Computed values

Formula & Space group & Case & Functional & Remark & Result & experimental value \\
\hline
InGaAlN3 & P21 & (001) surface, 9.8 Å film & HSE06@PBE & - & calculated band gap 2.91 eV & - \\
In$_6$Al$_5$GaP$_{10}$As$_2$ & #1 & - & DFT-LDA & - & mean electron mass 0.10 electron masses & - \\
Mg2Zn2S3Se & P3m1 & - & HSE06@PBE & - & calculated widest gap near the Fermi level 3.040 eV; calculated gap between filled and empty levels 3.040 eV & - \\
Ga$_3$NAs$_2$ & #156 & (11$\bar{2}$0) slab, 3.7 Å thick film & PET-OMAD-S (machine-learned potential) & - & surface energy 0.26 J/m² & - \\
Au5Cd8 & I-43m & neutral Au interstitial, 26-atom cell, Cd-rich & GGA-PBE & doubtful & defect formation energy 0.49 eV & - \\
FePTe$_3$ & - & neutral phosphorus antisite on the tellurium site in a sheet, 30-atom simulation cell, with respect to the elemental phases & GGA-PBEsol & doubtful: it includes the strain energy of another functional's geometry & defect formation energy -0.34 eV & - \\
Sn$_4$In$_3$SbSe$_{10}$ & #6 & - & GGA-PBEsol & - & density 6.042 g/cm³; mean distance to the nearest neighbour 2.757 Å; lattice constant a 9.035 Å; lattice constant b 5.798 Å; lattice constant c 9.081 Å; β of the conventional cell 90.45 ° & - \\
TiNbN$_2$ & #187 & (11$\bar{2}$0) slab, 8.9 Å thick film & MACE-MPA-0 (machine-learned potential) & - & surface energy 2.31 J/m² & - \\
Mn3ReNi8In4 & Pm-3m & - & SevenNet-l3i5 (machine-learned potential) & - & volume 13.9 Å³ per atom & - \\
ZrWN2 & P-6m2 & - & GGA-PBE & - & density of states within about 0.4 eV of the Fermi level 0.391 states/eV per atom & - \\
lithium aluminum disulfide & #160 & (11$\bar{2}$0) slab, 9.4 Å thick film & vdW-DF-cx & - & calculated band gap 2.00 eV & - \\
PbSi3C3Sn & Pm & - & r2SCAN meta-GGA & - & mean distance from Pb to its 4 nearest neighbours 2.938 Å & - \\
SnSi$_5$C$_4$Ge$_2$ & #156 & nitrogen-for-carbon substitution (site 4 of 4), 1 of 12 replaced & PET-OMat-S (machine-learned potential) & - & substitution energy 0.01 eV & - \\
CdZnO$_2$ & #160 & (11$\bar{2}$0) slab, 6.7 Å thick film & GGA-PBEsol & - & electron affinity 4.92 eV & - \\
Cd2ZnS3 & P3m1 & (11-20) surface, 8.1 Å film & GGA-PBEsol & - & ionization potential 6.05 eV & - \\
SnGeSb$_2$Te$_5$ & #8 & (010) slab, 6.2 Å thick film & DFT-LDA & - & ionization potential 4.66 eV & - \\
β-silicon nitride & #176 & neutral oxygen at an interstitial site, 28-site supercell, μ_N at the N-rich limit & SevenNet-0 (machine-learned potential) & - & defect formation energy 2.00 eV & - \\
Sn$_2$S$_3$Se & #6 & ultrathin sheet, N = 2 layers & DFT-LDA & doubtful & ionization potential 6.31 eV & - \\
ZnGa2S4 & I-42m & (101) surface, 14.0 Å film & r2SCAN meta-GGA & - & calculated smallest direct gap 2.424 eV & - \\
NiAl3 & R-3m & Cd substituting for Al (3-fold site), 8.33% Cd & GGA-PBE & - & lattice constant a 2.876 Å; lattice constant c 25.12 Å; mean distance from the doped site to its 3 nearest neighbours 2.666 Å; change in volume per atom 2.924 % & - \\
TiSiC$_2$ & #160 & - & HSE03 & - & calculated band gap 1.87 eV & - \\
Li6O2ClBr & P4/mmm & Mn substituting for Li (site 2 of 3), 1 in 18 & PBE0 & - & calculated gap between filled and empty levels 2.500 eV; net spin moment of the cell 4 μB; largest spin moment on one atom 3.316 μB & - \\
rock-salt HfN & Fm-3m & - & DFT-LDA & - & density of states within about 0.4 eV of the Fermi level 0.295 states/eV per atom; shear modulus (Hill average) 177.9 GPa; Young's modulus (Hill average) 448.0 GPa; elastic constant C11 688.6 GPa; elastic constant C12 121.2 GPa; elastic constant C44 128.9 GPa & shear modulus 202 GPa (cubic), Young's modulus 530 GPa (fcc), C11 679 GPa (295 K, neutron scattering), C12 119 GPa (rock salt), C44 150 GPa (rock salt) \\
SiGe5N8 & I-4 & - & GGA-PBE & - & mean electron mass 0.24 electron masses & - \\